{"compound": "FeB", "space_group": "Cmcm", "system": "-1.2% biaxial strain in the (001) plane", "method": "r2SCAN+rVV10", "density of electronic states g(E) within roughly 0.2 eV on either side of the Fermi level [states/eV per atom]": 0.471, "Fermi-surface average of vF [10⁵ m/s]": 3.951, "spin polarisation near the Fermi level [%]": -48.12, "largest local magnetic moment (spin contribution) [Bohr magnetons]": 1.972, "strain energy [meV per atom]": 3.671, "average in-plane stress (tensile positive) [GPa]": -6.187, "lab value": "unstrained FeB (Pnma): ordered moment = 1.1 μB (for Fe, 4 K, magnetisation)"}
{"compound": "Ag2ZnPbTe4", "space_group": "I-42m", "system": "at 1 GPa", "method": "PBEsol", "density of electronic states g(E) within roughly 0.2 eV on either side of the Fermi level [states/eV per atom]": 0.339}